Calculated properties

With SCAN, we obtain for cubic ordered NaBr0.75Cl0.25 (space group Pm-3m) (+2% (001) biaxial strain) an electron band mass of 0.35 m₀.

With PET-MAD-S 1.6 (machine-learned potential), we obtain for rhombohedral Ga7P4As3 (space group R3) (-0.5% (0001) biaxial strain) an energy relative to the unstrained structure of 0.516 meV atom⁻¹ and a half-trace of the in-plane stress tensor (compression negative) of -0.812 GPa.

Calculations on pyrite-type iridium ditelluride with PET-OMat-S (machine-learned potential) yield an average volume per atom of 23.3 A^3/atom. Experimentally, IrTe2 (C2) has a volume of 23.77 Å³/atom (100 K, diffraction).

Calculations on hexagonal CrTaS4 (space group P-6m2) (under an applied pressure of 1 GPa) with optB88-vdW yield an average DOS within approximately ±0.2 eV of the Fermi level of 0.447 states/eV per atom.

Calculations on Sn3Pb6Si (space group R3m) with PET-OMAD-S (machine-learned potential) yield a bulk modulus K of 35 GPa.

With MS2, we obtain for rhombohedral As2SeTe2 (space group R3m) (remark: doubtful: the k-points may have missed a band edge, or a crossing of bands) a computed electronic band gap of 0.22 eV. Experiment gives As2SeTe2 (amorphous) an optical gap of 0.83 eV (298 K, glass; edge at 15% transmission, 0.178 cm thick (absorption about 8 cm-1), optical transmission).

With DFT (r2SCAN), we obtain for orthorhombic Al3PAsSb (space group Imm2) (remark: doubtful: it includes the strain energy of another functional's geometry) an E_f of -0.49 eV per atom.

Calculations on IrCuAl2 (space group P4/mmm) with DFT (PBEsol) yield a bulk modulus K of 181 GPa.

With WC, we obtain for tetragonal MnFeCo3Pd3 (space group P4mm) a net magnetization of 1.57 μB per atom.

Calculations on NiAs-type PtSn (space group P63/mmc) with DFT (PBEsol) (remark: doubtful) yield a unit-cell edge length c of 5.441 Å. Experimentally, PtSn (P63/mmc) has a = 4.111, c = 5.446 Å (niggliite).

Calculations on tetragonal TaSbS5 (space group I4mm) with DFT (PBEsol) (remark: doubtful: it relaxed to a cell whose proportions differ from the given one's by over 8%) yield an E_f of -0.21 eV per atom.

Calculations on cubic Mo6GaP (space group Pm-3) with PET-OMAD-S (machine-learned potential) yield an average volume per atom of 14.4 A^3/atom.

Calculations on rhombohedral ordered YIn0.5Ga0.5O3 (space group R3) with MACE-MPA-0 (machine-learned potential) yield an average volume per atom of 13.2 A^3/atom.

Calculations on rhombohedral In3V2As3 (space group R32) with DFT (PBE) yield a net magnetization of 0.54 μB per atom.

Calculations on tetragonal Ti3NbCo8 (space group P-4m2) with PET-OMat-S (machine-learned potential) yield a lowest zone-center optical phonon frequency (negative if imaginary) of 35.52 cm^-1.

Calculations on hcp metallic rhodium (space group P6_3/mmc) (+2.4% [11-20] uniaxial strain) with MEAM (force field) yield a lowest zone-center optical phonon frequency (negative if imaginary) of 171.8 cm^-1.

Calculations on tetragonal ordered Si0.5Ge2.5N4 (space group I-4) (+2% (001) biaxial strain) with HSE06@PBE yield a computed electronic band gap of 3.10 eV.

With optB88-vdW, we obtain for HfZr3Se8 (space group R-3m) (at 7.5 GPa) (remark: doubtful) an average DOS within approximately ±0.4 eV of the Fermi level of 0.444 states/eV per atom.

Calculations on HfZrO4 (space group Pban) with DFT (PBEsol) yield an average volume per atom of 10.9 A^3/atom.

Calculations on orthorhombic WMo2ReS8 (space group Pmm2) (-0.75% [001] uniaxial strain) with GFN1-xTB (tight binding) (remark: doubtful: the average over energy may be far from the value at the Fermi level itself, and can even change the other way) yield an average DOS within approximately ±0.4 eV of the Fermi level of 0.234 states/eV per atom.

With DFT (PBE), we obtain for monoclinic Ni3Cu5 (space group P2/m) (-1.5% (010) biaxial strain) an a-axis lattice constant of 4.327 Å, a unit cell dimension b of 2.568 Å, a unit-cell edge length c of 8.280 Å, a ρ of 9.051 g cm⁻³, a ⟨dNN⟩ of 2.488 Å and a shortest Ni–neighbor distance in the first coordination shell of 2.479 Å.

With optB88-vdW, we obtain for TaWS2Se2 (space group P3m1) (-1.5% uniaxial strain along [11-20]) an average DOS within approximately ±0.2 eV of the Fermi level of 0.432 states/eV per atom.

Calculations on SiGe (space group R-3m) with HSE06@PBE yield a computed electronic band gap of 0.95 eV. In the lab, Si0.5Ge0.5 (alloy, amorphous) shows an optical gap of 1.45 eV (film, hydrogenated a-Si,Ge:H, about 50 at.% Ge, glow discharge, Tauc plot).

Calculations on orthorhombic potassium zirconate (space group Pnma) with PET-OMAD-S (machine-learned potential) yield an average volume per atom of 17.5 A^3/atom. In experiments on it, the volume is 18.20 Å³/atom (diffraction).

Calculations on tetragonal ZrNbCN (space group P4/mmm) with DFT (PBE) yield an E_f of -1.05 eV per atom.

With PET-OMat-S (machine-learned potential), we obtain for orthorhombic MnNi (space group Amm2) (uniaxial strain ∥ [010]: +3%, transverse dimensions constant) an energy relative to the unstrained structure of 4.190 meV atom⁻¹ and a σ (uniaxial, tension positive) of 3.607 GPa.

Calculations on trigonal AuBiSe2 (space group P3m1) with rev-vdW-DF2 yield an average volume per atom of 29.9 A^3/atom.

With DFT (PBE), we obtain for monoclinic KBaAu2Al2 (space group Cm) an E_f of -0.35 eV per atom.

With DFT (PBEsol), we obtain for Ba2AlSbO6 (space group P4/mmm) a lowest zone-center optical phonon frequency (negative if imaginary) of 109.7 cm^-1.

With DFT-LDA, we obtain for monoclinic In2GaPAs2 (space group Cm) (-2% (001) biaxial strain) (remark: doubtful: the gap is so narrow that the bands may be crossed or inverted) a computed electronic band gap of 0.12 eV.

With MACE-MPA-0 (machine-learned potential), we obtain for orthorhombic ordered Ga0.5Al0.5N (space group Pmn2_1) (ε_biax = +3% in the (100) plane, all other strains zero) an energy relative to the unstrained structure of 25.02 meV atom⁻¹ and a half-trace of the in-plane stress tensor (compression negative) of 11.48 GPa.

With PET-OMat-S (machine-learned potential), we obtain for tetragonal sodium thiophosphate (space group P-42_1c) an average volume per atom of 21.9 A^3/atom. Experimentally, it has a volume of 21.44 Å³/atom (300 K, diffraction).